DFT results

orthorhombic intermetallic BaPd2Cd [Pmmn, orthorhombic] (lattice parameters set to BaPd2Ga values) was studied in HSE06, where its computed bandgap energy equals 0.00 eV.
MnRhPt6 [I4/mmm] was studied in LDA, where its computed bandgap energy equals 0.00 eV.
Within HSE06, trigonal CsKGe2Sb2 [P3m1, trigonal] is found to have a computed bandgap energy of 0.51 eV.
monoclinic RuO4 (ruthenium oxide) [C2/c, monoclinic] was studied in GW (G0W0 from r2SCAN), where its computed bandgap energy equals 5.60 eV.
Within HSE06+D3(BJ), hexagonal SnS2 (tin sulfide) [P-6m2, hexagonal] is found to have a computed bandgap energy of 1.14 eV. When SnS2 (P-3m1) is measured, the band gap is 2.22 eV (single crystal, n-type, grown by chlorine vapor transport).
Within HSE06, orthorhombic intermetallic Rh2ZnPdBi8 [Cmmm, orthorhombic] is found to have a computed bandgap energy of 0.00 eV.
Within PBEsol, monoclinic La4CuO7 (lanthanum copper oxide) [C2/m, monoclinic] (+0.8% [100] uniaxial strain) is found to have a computed bandgap energy of 0.00 eV.
Within HISS+SOC, tetragonal intermetallic ZrMg2Ga [I4/mmm, tetragonal] (lattice parameters set to ZrIn2Ga values) is found to have a computed bandgap energy of 0.00 eV.
Within BEEF-vdW, monoclinic NiLi2CuO4 (nickel lithium copper oxide) [P2/m, monoclinic] is found to have a computed bandgap energy of 0.00 eV.
Within sX-LDA, orthorhombic RhAsS [Pmn2_1, orthorhombic] is found to have a computed bandgap energy of 0.59 eV. In the lab, RhAsS (phase not stated) shows a band gap of 1.2 eV.
tetragonal Mo3C2 (molybdenum carbide) [P4/mbm, tetragonal] was studied in mBEEF, where its computed bandgap energy equals 0.00 eV. Measurements on Mo3C2 (complex hexagonal, P63/mmc) find a band gap of 0 eV (a metal, no gap).
Within HISS+SOC, triclinic C6H14N2Te10 [P-1, triclinic] (-2.4% [100] uniaxial strain) is found to have a computed bandgap energy of 1.33 eV.
Within HSEsol, LaLuSi2 [Amm2] is found to have a computed bandgap energy of 0.00 eV.
rhombohedral Hf2Ge2TiO10 [R3m, rhombohedral] (lattice parameters set to Hf2Zr2TiO10 values) was studied in r2SCAN, where its computed bandgap energy equals 1.47 eV.
Sc3CoMn2 [P4/mmm] was studied in LDA, where its computed bandgap energy equals 0.00 eV.
orthorhombic Na2FeC5N6H4O3 [Pnnm, orthorhombic] was studied in DSH, where its computed bandgap energy equals 6.13 eV. In experiments on it, the optical gap is 2.45 eV (single crystal, along a, 100 K, polarized absorption).
cubic MnCo2Ge (manganese cobalt germanide) [Fm-3m, cubic] ((001) plane strained biaxially by +1.6%, remaining dimensions unchanged) was studied in TASK, where its computed bandgap energy equals 0.00 eV. In experiments on unstrained MnCo2Ge (L21 Heusler, Fm-3m), the band gap is 0 eV (metallic, no gap).
rhombohedral NbS2 (niobium sulfide) [R-3m, rhombohedral] (+1.5% [1-100] uniaxial strain) was studied in r2SCAN+D3(BJ), where its computed bandgap energy equals 0.00 eV. As measured, unstrained NbS2 (2H, P63/mmc) has a band gap of 0 eV (a metal, no gap).
ZnO2 [Pa-3] (+3% uniaxial strain along [110], other dimensions held) was studied in HSE06, where its computed bandgap energy equals 4.23 eV. In the lab, ZnO2 (Pa-3) shows a band gap of 4.6 eV (nanostructure, optical absorption).
orthorhombic La3NbO7 (lanthanum niobium oxide) [Pnma, orthorhombic] (biaxially strained by +1.2% in the (100) plane) was studied in HISS, where its computed bandgap energy equals 5.21 eV. Experimentally, unstrained La3NbO7 (phase not stated) has a band gap of 3.9 eV (powder).
Sn2PtTe6 [P-3m1] (-3.6% biaxial strain in the (10-10) plane) was studied in rev-vdW-DF2, where its computed bandgap energy equals 0.00 eV.
Within r2SCAN, monoclinic ZrW2TiC4 (zirconium tungsten titanium carbide) [C2/m, monoclinic] (biaxially strained by +2.4% in the (001) plane) is found to have a computed bandgap energy of 0.00 eV.
Within r2SCAN+D3(BJ), C28H22O2S4 [P21/c] (at 4 GPa) is found to have a computed bandgap energy of 1.04 eV.
Within AM05, monoclinic NaBiTi2O6 (sodium bismuth titanium oxide) [C2/m, monoclinic] is found to have a computed bandgap energy of 2.95 eV. Measurements on NaBiTi2O6 (alloy, R3c) find a band gap of 3.26 eV (diffuse reflectance).